Compound, Symmetry, Case, Method, Result, measured
YLF (LiYF4), -, -, Slack's formula on r2SCAN's elastic constants, lattice thermal conductivity at 300 K from the Slack model 2.4 W/(m K), thermal conductivity = 6 W/(m K) (single crystal)
HfFeGe2, "Pbam, No. 55", -, r2SCAN, minimum site-exchange energy of two unlike atoms 2.19 eV, -
YBiO3, R3c, interstitial Y, "the study of a defect (r2SCAN, against HSE06's band edges)", "energy of formation of the defect with the Fermi energy at the gap centre, in the growth limit that favours it 3.93 eV; ΔE_f of the interstitial (E_F at mid-gap, μ of the pure element) -2.44 eV", -
monoclinic Cu2GeS3, Cc, -, r2SCAN+rVV10, mass per unit volume 4.54 g/cm³; energy relative to the most stable decomposition products 8 meV atom⁻¹; E_coh per atom 4.01 eV/atom, "density = 4.413 g/cm³ (monoclinic, calculated from X-ray cell)"
Ag3SeF2, P21/c, (11-1) surface, r2SCAN+rVV10, ionization potential (IP) 5.99 eV, -
(10-10) MoNiP surface, "P-62m, No. 189", spin polarization neglected, r2SCAN, E_vac − E_F 4.20 eV, -
(10-1) TiGeTe6 surface, "C2/m, No. 12", -, r2SCAN+rVV10, E_surf 0.25 J/m², -
(SF6)7(TeF6), "Im-3m, No. 229", -, rev-vdW-DF2, magnetic moment per atom 0.00 Bohr magnetons per atom, -
(01-12) Mg7Ag2 surface, "P-3m1, No. 164", -, r2SCAN, E_surf 0.83 J/m², -
ilmenite TiSnO3, -, -, HSE06, calculated lowest direct bandgap 2.37 eV; calculated band-gap energy (incl. SOC) 1.90 eV, "band gap = 1.82 eV (powder, diffuse reflectance)"
La5Ge3, P63/mcm, (0001) surface, r2SCAN, "r2SCAN E_ads(NH3, molecular) -0.83 eV", -
(20-1) Nb3NiSi3 surface, "C2/m, No. 12", spin polarization neglected, PBEsol, E_surf 2.21 J/m², -
(10-11) ThRu3Si2 surface, "P6/mmm, No. 191", -, PBEsol, E_vac − E_F 4.46 eV, -
CeRuSn, "C2/m, No. 12", -, r2SCAN, magnetic moment per atom 0.00 Bohr magnetons per atom, "saturation moment per atom = 0.2367 μB (monoclinic CeCoAl-type 3c superstructure, single crystal, along c, 1.8 K, vibrating sample magnetometry)"
Ba3MoO6, "R-3, No. 148", -, "r2SCAN+rVV10, without spin-orbit coupling, averaged at 300 K, over all directions", average effective mass of holes 7.80 m_e, -
Li2MgSiO4, "Pc, No. 7", neutral O vacancy (V_{O}), r2SCAN, change in total cell magnetization due to one vacancy 0.00 μ_B, -